{"compound": "ordered Zn0.75Hg0.25S0.5Se0.5", "space_group": "No. 160", "method": "DFT (r2SCAN)", "formation enthalpy [eV/atom]": -0.71}
{"compound": "ordered AgGe0.5Si0.5Te2", "space_group": "No. 42", "method": "rMS-RPBEl", "formation enthalpy [eV/atom]": -0.02}
{"compound": "TiLiKRbOF5", "space_group": "No. 44", "method": "DFT (PBEsol)", "formation enthalpy [eV/atom]": -3.08}
{"compound": "ordered ZrTiSi0.25Ge0.75", "space_group": "No. 107", "method": "TM", "remark": "doubtful: it includes the strain energy of another functional's geometry", "formation enthalpy [eV/atom]": -0.87}
{"compound": "Cu3AsSe4", "space_group": "No. 121", "method": "hybrid DFT (HSE06)", "formation enthalpy [eV/atom]": -0.24, "expt.": "formation enthalpy = -150 kJ/mol (at 298 K, by electromotive force measurements)"}
{"compound": "Cu2Hf", "space_group": "No. 139", "method": "rSCAN", "remark": "doubtful: it includes the strain energy of another functional's geometry", "formation enthalpy [eV/atom]": -0.12}
{"compound": "K2ZrClI3Br2", "space_group": "Cm", "method": "DFT-LDA", "formation enthalpy [eV/atom]": -1.82}
{"compound": "Mg3Rh2Ir", "space_group": "Cmmm", "method": "PET-OMat-S (machine-learned potential)", "formation enthalpy [eV/atom]": -0.37}
{"compound": "AlAuCs2H6", "space_group": "No. 8", "method": "rMS-RPBEl", "remark": "doubtful: it includes the strain energy of another functional's geometry", "formation enthalpy [eV/atom]": -0.17}
{"compound": "AlPdZr", "space_group": "No. 194", "method": "SCAN+rVV10", "formation enthalpy [eV/atom]": -0.79}
{"compound": "Nb4B2SnTe", "space_group": "P-6m2", "method": "DFT (r2SCAN)", "formation enthalpy [eV/atom]": -0.51}
{"compound": "PdKRbBr4", "space_group": "No. 47", "method": "rSCAN", "formation enthalpy [eV/atom]": -1.43}
{"compound": "ZrPd2In", "space_group": "Fm-3m", "method": "revTPSS", "formation enthalpy [eV/atom]": -0.73}
{"compound": "TiPtCu4", "space_group": "F-43m", "method": "DFT (PBEsol)", "formation enthalpy [eV/atom]": -0.29}
{"compound": "ilmenite-type magnesium metastannate", "method": "DFT-LDA", "remark": "doubtful: it includes the strain energy of another functional's geometry", "formation enthalpy [eV/atom]": -2.41}
{"compound": "ordered Ba0.5Sr0.5As", "space_group": "No. 187", "method": "MS2", "remark": "doubtful: it includes the strain energy of another functional's geometry", "formation enthalpy [eV/atom]": -1.16}
{"compound": "CdMg2O3", "space_group": "No. 71", "method": "DFT (r2SCAN)", "formation enthalpy [eV/atom]": -1.69}
{"compound": "AuNiTe", "space_group": "No. 129", "method": "DFT (r2SCAN)", "formation enthalpy [eV/atom]": 0.04}
{"compound": "AuCsC2", "space_group": "No. 123", "method": "hybrid DFT (HSE06)", "formation enthalpy [eV/atom]": 0.14}
{"compound": "ordered Sr0.75Ca0.25NiC", "space_group": "No. 121", "method": "hybrid DFT (HSE06)", "formation enthalpy [eV/atom]": 0.16}
{"compound": "LaAlPAs", "space_group": "R3m", "method": "MS1", "formation enthalpy [eV/atom]": -0.80}
{"compound": "ZrHf2SSe5", "space_group": "No. 8", "method": "rVV10", "formation enthalpy [eV/atom]": -1.36}
{"compound": "Ga2AgNaS4", "space_group": "No. 121", "method": "r2SCAN+D3(BJ)", "remark": "doubtful: it includes the strain energy of another functional's geometry", "formation enthalpy [eV/atom]": -0.90}
{"compound": "ordered Mg0.75Cd0.25Te0.5S0.5", "space_group": "No. 35", "method": "DFT (PBEsol)", "formation enthalpy [eV/atom]": -0.93}